Calculated properties

[r2SCAN] CoAg6Al2 (107) (space group I4/mmm, tetragonal): E_surf = 1.24 J m⁻²
[r2SCAN+rVV10] CsNi4Sc16Ge4Te16 (space group P-6m2, hexagonal): ρ = 4.99 g/cm³, formation energy ΔEcp relative to the most competing phases = 34 meV atom⁻¹, cohesive energy per atom = 4.77 eV per atom, Fermi-level density of states = 0.28 per eV per atom
[r2SCAN] BaYGaTaN3 (space group Cmcm, orthorhombic): volume per atom = 17.5 Å^3/atom
[r2SCAN] TiPt2Zn (space group P4/mmm): ρ = 14.02 g/cm³, formation energy ΔEcp relative to the most competing phases = 165 meV atom⁻¹, cohesive energy per atom = 5.12 eV per atom, Fermi-level density of states = 0.50 per eV per atom
[revTPSS] HfNTe (space group P4/nmm): net magnetic moment μ = 0.00 μB per atom
[r2SCAN] Al4Sn3Ta3S20 (001) (space group P1, triclinic): E_surf = 0.03 J m⁻²
[r2SCAN+U] VSiO(PO4)2 (space group P4/ncc, tetragonal): volume per atom = 12.0 Å^3/atom [measured: volume = 12.02 Å³/atom (diffraction)]
[r2SCAN+rVV10] Li9La2Mg3As7 (space group P-6, hexagonal): shear elastic modulus = 34 GPa, modulus of elasticity = 84 GPa
[r2SCAN] magnesium bismuthate (space group Pnma, orthorhombic): ρ = 7.24 g/cm³, formation energy ΔEcp relative to the most competing phases = 90 meV atom⁻¹, cohesive energy per atom = 3.90 eV per atom
[r2SCAN+U] BaSrCa3V3O13 (space group P-3): formation enthalpy = -2.96 eV per atom
[r2SCAN] Pt3GaGe5 (space group Pmn2_1, orthorhombic): incompressibility = 118 GPa
[r2SCAN] ZrNb2C2 (space group R-3m, rhombohedral): incompressibility = 228 GPa
[learned potential, on a structure that it relaxed and DFT didn't] CsHf2Te3Se (space group P21/m), (001) surface: MLIP adsorption energy of O (MLIP-relaxed structure, no DFT relaxation) = 0.79 eV, MLIP adsorption energy of H2O at the MLIP-relaxed geometry, without DFT relaxation = -0.75 eV, O adsorption energy minus H2O adsorption energy from a machine-learned potential (geometry optimised with that potential, not DFT) = 1.54 eV
[r2SCAN] Nd5NiBi2 (space group Pbam): shear elastic modulus = 27 GPa, modulus of elasticity = 70 GPa
[HSE06] ScHfTaO6 (space group P42nm): net magnetic moment μ = 0.00 μB per atom
[r2SCAN+rVV10] Al2Ge5O13 (space group P-1): ρ = 5.69 g/cm³, formation energy ΔEcp relative to the most competing phases = 21 meV atom⁻¹, cohesive energy per atom = 5.49 eV per atom
[HSE06] YZr2O5Cl (space group P2_1/c, monoclinic): calculated band-gap energy = 5.36 eV
[r2SCAN] CoGa3(BO3)4 (space group R-3): shear elastic modulus = 126 GPa, modulus of elasticity = 317 GPa
[r2SCAN+rVV10] Na5Li(C2O4)3 (space group P1, triclinic): net magnetic moment μ = 0.00 μB per atom
[r2SCAN+rVV10] Cs6SbTe5O11F7 (space group P1, triclinic): ρ = 4.82 g/cm³, formation energy ΔEcp relative to the most competing phases = 18 meV atom⁻¹, cohesive energy per atom = 3.85 eV per atom
[HSE06] MoONH (space group P3m1, trigonal): calculated band-gap energy = 1.76 eV
[RPBE] Dy2Au2Sn (space group P42/mnm), (101) surface: RPBE-calculated nitrogen adsorption energy ΔE_N* = -0.51 eV
[r2SCAN] Ti2WMoC4 (space group P6_3mc, hexagonal): shear elastic modulus = 233 GPa, modulus of elasticity = 563 GPa
[r2SCAN] Co15RuAl15B (space group Cm, monoclinic): ρ = 6.47 g/cm³, formation energy ΔEcp relative to the most competing phases = 51 meV atom⁻¹, cohesive energy per atom = 4.77 eV per atom, Fermi-level density of states = 0.15 per eV per atom